First-principles data

Ca5P8 (C2/m) by DFT-PBEsol -> atomic volume 21.8 A^3/atom
Sb2Te3 (R-3c), +2% uniaxial strain along [1-100] by SCAN -> atomic volume 35.7 A^3/atom; vs expt.: unstrained Sb2Te3 (R-3m): volume = 31.24 Å³/atom (diffraction)